Experiment gives CuBr (F-43m) a = 5.69 Å (γ, 298 K). At the BLYP level, γ-CuBr shows a unit cell dimension a of 5.872 Å.

As measured, NaCrSi2O6 (C2/c) has a = 9.579, b = 8.722, c = 5.267 Å (single crystal, 297 K, single-crystal X-ray diffraction, on the paper's own axes). According to revTPSS, kosmochlor (NaCrSi2O6) has a unit cell dimension a of 9.648 Å, a b-axis lattice constant of 8.736 Å, a unit cell dimension c of 5.288 Å and a crystallographic angle β of 107.45 °.

In experiments on TiPtSn (F-43m), a = 6.16 Å (diffraction). At the B3LYP level, half-Heusler TiPtSn (space group F-43m) shows a unit cell dimension a of 6.244 Å.

Experimentally, SiP2O7 (Pa-3) has a = 7.475 Å (cubic). According to vdW-DF2, cubic SiP2O7 (space group #205) has a unit cell dimension a of 7.761 Å.

At the r2SCAN+rVV10 level, beryllonite (NaBePO4) (space group #14) shows a unit cell dimension a of 8.082 Å, a b-axis lattice constant of 7.742 Å, a unit cell dimension c of 16.251 Å and a crystallographic angle β of 119.78 °.

Experiment gives CsYCdSe3 (Cmcm) a = 4.239, b = 15.819, c = 11.064 Å (153 K, diffraction, on the paper's own axes). At the rVV10 level, CsYCdSe3 (space group Cmcm) shows a unit cell dimension a of 4.303 Å, a b-axis lattice constant of 15.857 Å and a unit cell dimension c of 11.209 Å.

Experimentally, Co2VGa (Fm-3m) has a = 5.779 Å. According to r2SCAN+D3, Heusler Co2VGa has a unit cell dimension a of 5.689 Å.

As measured, NbFeSb (F-43m) has a = 5.95 Å (half-Heusler). According to DFT (PBEsol), NbFeSb half-Heusler has a unit cell dimension a of 5.889 Å.

Experiment gives WOCl4 (I4) a = 8.48, c = 3.99 Å. At the RPBE level, WOCl4 (space group #79) (remark: it relaxed far from the starting structure) shows a unit cell dimension a of 9.506 Å and a unit cell dimension c of 5.594 Å.

Measurements on Sm4GaSbS9 (Aea2) find a = 13.64, b = 13.983, c = 14.166 Å (293 K, diffraction, on the paper's own axes). At the HSE06+D3 level, Sm4GaSbS9 (space group #41) shows a unit cell dimension a of 13.494 Å, a b-axis lattice constant of 13.803 Å and a unit cell dimension c of 13.994 Å.

According to DFT-LDA, KCu4AsS4 (space group P21) has a unit cell dimension a of 6.299 Å, a b-axis lattice constant of 6.240 Å, a unit cell dimension c of 9.281 Å and a crystallographic angle β of 101.53 °.

Measurements on Y3Al5O12 (Ia-3d) find a = 12 Å (cubic). At the LAK level, Y3Al5O12 garnet shows a unit cell dimension a of 12.079 Å.

In the lab, MgB4 (Pnma) shows a = 5.464, b = 4.428, c = 7.472 Å (diffraction, on the paper's own axes). According to optB88-vdW, MgB4 (space group Pnma) has a unit cell dimension a of 5.511 Å, a b-axis lattice constant of 4.393 Å and a unit cell dimension c of 7.381 Å.

In the lab, Hg2SO4 (P2/c) shows a = 6.277, b = 4.429, c = 8.36 Å (single crystal, 295 K, single-crystal X-ray diffraction, on the paper's own axes). According to MS2, Hg2SO4 (space group P2/c) has a unit cell dimension a of 6.280 Å, a b-axis lattice constant of 4.505 Å, a unit cell dimension c of 8.426 Å and a crystallographic angle β of 92.19 °.

Experimentally, ZrIrSn (P-62c) has a = 7.321, c = 7.322 Å (single crystal, single-crystal X-ray diffraction). According to HSE06+D3, ZrIrSn (space group P-62c) has a unit cell dimension a of 7.245 Å and a unit cell dimension c of 7.213 Å.

Experiment gives Co2MnSi (Fm-3m) a = 5.67 Å (L21). According to r2SCANh, Heusler Co2MnSi (space group #225) has a unit cell dimension a of 5.577 Å.

In experiments on SrC2 (I4/mmm), a = 4.11 Å. According to optB88-vdW, CaC2-type SrC2 has a unit cell dimension a of 4.084 Å and a unit cell dimension c of 6.788 Å.

In experiments on SrIn2O4 (Pnma), a = 9.809, b = 3.265, c = 11.449 Å (diffraction, on the paper's own axes). At the HSEsol level, CaFe2O4-type SrIn2O4 shows a unit cell dimension a of 9.741 Å, a b-axis lattice constant of 3.242 Å and a unit cell dimension c of 11.413 Å.

According to DFT (PBE), CaTaO2N (space group #26) has a unit cell dimension a of 7.842 Å, a b-axis lattice constant of 5.596 Å and a unit cell dimension c of 5.714 Å.

In experiments on SrTiO3 (Pm-3m), a = 3.905 Å (cubic perovskite, single crystal, XRD). At the rVV10 level, cubic SrTiO3 (space group Pm-3m) shows a unit cell dimension a of 3.947 Å.

When FeGe (P213) is measured, a = 4.7 Å (cubic B20). According to rVV10, B20 FeGe (space group P213) has a unit cell dimension a of 4.698 Å.

Experimentally, Li2PbGeS4 (I-42m) has a = 6.522, c = 7.76 Å. At the RPBE level, Li2PbGeS4 (space group I-42m) shows a unit cell dimension a of 6.572 Å and a unit cell dimension c of 8.295 Å.

Experiment gives BaSn2S5 (Pccn) a = 6.674, b = 10.607, c = 11.394 Å (293 K, diffraction, on the paper's own axes). At the DFT (PBE) level, BaSn2S5 (space group #56) shows a unit cell dimension a of 6.747 Å, a b-axis lattice constant of 10.835 Å and a unit cell dimension c of 11.681 Å.

Measurements on Y2Mo4O15 (P21/c) find a = 6.811, b = 9.583, c = 10.512 Å (monoclinic, single crystal, 293 K, single-crystal X-ray diffraction, on the paper's own axes). At the r2SCAN meta-GGA level, Y2Mo4O15 (space group #14) shows a unit cell dimension a of 6.818 Å, a b-axis lattice constant of 9.605 Å, a unit cell dimension c of 10.587 Å and a crystallographic angle β of 105.27 °.